Computed values

Pt3Al (space group Pm-3m), -0.75% uniaxial strain along [111] / DFT (PBEsol) / density of states within about 0.2 eV of the Fermi level: 0.651 states/eV per atom / mean Fermi velocity: 3.878 10⁵ m/s / energy relative to the unstrained cell: 0.859 meV/atom / uniaxial stress, positive in tension: -2.553 GPa
RaMgSbH (space group P3m1) / HSE06 hybrid DFT / density: 5.714 g/cm³ / mean distance to the nearest neighbour: 2.365 Å / lattice constant a: 4.807 Å / lattice constant c: 5.417 Å / mean distance from the Sb site to its 3 nearest neighbours: 2.825 Å
ZrAuGe (space group P-6m2) / HSE06 hybrid DFT / volume: 18 Å³/atom
Bi2Se2Te (space group Cm) / r2SCAN+D3(BJ) / volume: 31 Å³/atom [measured: Bi2Se2Te (R-3m): volume = 29.43 Å³/atom (diffraction)]